At the DFT-PBE level, BaPbF2Br2 (No. 166) shows a volume of 30.2 Å³ per atom.

According to DFT-r2SCAN, monoclinic HfO2 (P21/c) (-0.75% biaxial strain in the (001) plane) has a volume of 11.3 Å³ per atom. As measured, unstrained HfO2 (P21/c) has a volume of 11.53 Å³/atom (diffraction).

According to PET-OMat-S (machine-learned potential), cobalt aluminide (No. 166) has a volume of 12.4 Å³ per atom.

According to DFT-PBEsol, MgGeSb2 (No. 160) has a formation energy of 0.06 eV per atom.

According to DFT-r2SCAN, yttrium orthoaluminate (No. 155) (-2% biaxial strain in the (0001) plane) has an energy relative to the unstrained cell of 11.05 meV/atom and a mean in-plane stress, positive in tension of -7.681 GPa.

At the MACE-MPA-0 (machine-learned potential) level, spinel FeCr2S4 (Fd-3m) shows a formation energy of -0.55 eV per atom. When FeCr2S4 (Fd-3m) is measured, the formation enthalpy is -488 kJ/mol (at 298 K, by galvanic cell measurements).

At the SevenNet-l3i5 (machine-learned potential) level, RuPd2Ni3Si3 (No. 38) shows a formation energy of -0.63 eV per atom.

According to DFT-PBEsol, T′-lanthanum cuprate (No. 139) (remark: doubtful) has a density of states within about 0.2 eV of the Fermi level of 0.119 states/eV per atom.

At the PET-OMat-S (machine-learned potential) level, InGa4P2Sb3 (No. 160) (+0.75% biaxial strain in the (0001) plane) shows a volume of 27.7 Å³ per atom.

At the DFT-PBEsol level, ScAl3C3 (No. 194) (+1% uniaxial strain along [0001]) shows a lowest optical phonon at the zone centre (negative if imaginary) of 76.21 cm⁻¹.

At the DFT-PBE level, CuNi3Sn2Bi (No. 8) (-2% uniaxial strain along [001]) shows a density of states within about 0.2 eV of the Fermi level of 0.557 states/eV per atom, an energy relative to the unstrained cell of 1.242 meV/atom and a uniaxial stress, positive in tension of -1.305 GPa.

At the DFT-r2SCAN level, CsCl-type rubidium chloride (+3% biaxial strain in the (111) plane) shows a calculated smallest direct gap of 5.343 eV. In the lab, unstrained RbCl (NaCl type, Fm-3m) shows a band gap of 8.2 eV.

According to DFT-r2SCAN, GaFeO3 (R3c) (on the lattice of InFeO3) has a mean distance to the nearest neighbour of 2.023 Å and a mean distance from the Ga site to its 6 nearest neighbours of 2.107 Å.

According to MACE-MPA-0 (machine-learned potential), hafnium germanate (No. 115) has a volume of 10.8 Å³ per atom. As measured, HfGeO4 (I41/a) has a volume of 10.34 Å³/atom (diffraction).

According to SCAN, cubic double perovskite Sr2FeCoO6 has a density of states within about 0.2 eV of the Fermi level of 0.434 states/eV per atom, a spin polarisation near the Fermi level of -68.09 % and a largest spin moment on one atom of 3.038 μB.

According to DFT-PBE, Mg2CdZnO4 (No. 6) (+1% biaxial strain in the (001) plane) has a calculated smallest direct gap of 1.211 eV.

According to CHGNet 0.3.0 (machine-learned potential), Pb2ZrTiO6 (R3m) (-1.6% biaxial strain in the (0001) plane) has a volume of 13.8 Å³ per atom.

According to DFT-PBEsol, LiCdPtSn (F-43m) has a density of 10.44 g/cm³, a mean distance to the nearest neighbour of 2.818 Å, a lattice constant a of 6.508 Å and a mean distance from the Cd site to its 8 nearest neighbours of 2.818 Å.

According to SevenNet-l3i5 (machine-learned potential), Ce2TiO6 (No. 164) has a formation energy of -3.16 eV per atom.

At the DFT-PBE level, Ta2AsP (Imm2) (+1% biaxial strain in the (001) plane) shows a longest distance from P to its first shell of neighbours of 2.584 Å and a strain normal to the (001) plane of -0.932 %.

At the DFT-r2SCAN level, ScNb3Al12 (P4mm) shows a volume of 16.1 Å³ per atom.

At the DFT-PBEsol level, TaFeSb (F-43m) (on the lattice of VFeSb) shows a calculated smallest direct gap of 1.633 eV.

At the r2SCAN+D3(BJ) level, 3R-TaS2 (R3m) (at 0.5 GPa) shows a lattice constant a of 3.316 Å, a lattice constant c of 18.15 Å, a density of 7.065 g/cm³, a mean distance to the nearest neighbour of 2.464 Å, a shortest distance from Ta to its first shell of neighbours of 2.463 Å and a longest distance from Ta to its first shell of neighbours of 2.466 Å. In the lab, TaS2 (2s, P63/mmc) at ambient pressure shows a density of 6.93 g/cm³ (x-ray). In the lab, TaS2 (3R, R3m) at ambient pressure shows a = 3.32, c = 17.9 Å.

According to DFT-PBE, wurtzite boron antimonide has a volume of 18.5 Å³ per atom.

According to PET-OMat-S (machine-learned potential), Pd5NiTe6 (No. 164) (remark: without LO-TO splitting) has a highest zone-center phonon of 192 cm⁻¹.

According to rVV10, AlBNAs (No. 187) has a lowest optical phonon at the zone centre (negative if imaginary) of -86.40 cm⁻¹.

According to DFT-PBEsol, MgCdSn2P4 (No. 82) (+3% biaxial strain in the (001) plane) has an electron effective mass of 0.08 electron masses.

According to SCAN, VMoSSeTe2 (P3m1) (at 0.5 GPa) has a magnetic moment of 0.15 μB per atom.

At the DFT-PBE level, ordered Sc0.5Al0.5N (No. 156) shows a volume of 12.6 Å³ per atom.

According to optB88-vdW, Fe7Mn (No. 65) has a density of states within about 0.2 eV of the Fermi level of 1.009 states/eV per atom, a spin polarisation near the Fermi level of 45.30 % and a largest spin moment on one atom of 2.225 μB.

According to DFT-PBE, Bi4P (No. 139) has a formation energy of 0.25 eV per atom.

According to DFT-r2SCAN, YGa3InN5 (Imm2) has a calculated band gap of 1.21 eV.